Computed values

Experiment gives GaNbO4 (C2) a volume of 12.59 Å³/atom (diffraction). With r2SCAN meta-GGA, we obtain for GaNbO4 (space group P21/c, monoclinic) a volume of 10.0 Å³/atom.
In experiments on ZnTe (F-43m), the volume is 28.08 Å³/atom (diffraction). Calculations on rock-salt ZnTe (space group Fm-3m) with PET-OMat-S (machine-learned potential) yield a volume of 24.2 Å³/atom.
In experiments on CaO3Ru (Pnma), the volume is 11.29 Å³/atom (diffraction). Calculations on cubic CaO3Ru (space group Pm-3m, cubic) with PET-OMat-S (machine-learned potential) yield a volume of 12.0 Å³/atom.
With MACE-MPA-0+D3(BJ) (machine-learned potential), we obtain for Mo2S3Se (space group P-3m1) (P-3m1 order with 20% unlike pairs) a volume of 18.3 Å³/atom.
With DFT (PBEsol), we obtain for Ga2In3N6Sc (space group C2, monoclinic) a volume of 11.4 Å³/atom.
Experimentally, Ca2SiO4 (Pnma) has a volume of 13.72 Å³/atom (diffraction). With DFT (PBEsol), we obtain for γ-Ca2SiO4 (space group Pnma) a volume of 13.6 Å³/atom.
In the lab, AgPt3 (Pm-3m) shows a volume of 14.83 Å³/atom (diffraction). With DFT (PBEsol), we obtain for L12 AgPt3 (space group Pm-3m, cubic) a volume of 15.3 Å³/atom.
When LiNaTe (Pnma) is measured, the volume is 25.07 Å³/atom (diffraction). Calculations on LiNaTe (space group P4/nmm, tetragonal) with r2SCAN meta-GGA yield a volume of 25.0 Å³/atom.